How well do first-principles methods describe CsAsSe2 (P21/c)?

Volume. Calculations give 33.45 Å³/atom with r²SCAN+rVV10 and 35.36 Å³/atom with r2SCAN. Experiment gives 33.99 Å³/atom (292 K, diffraction).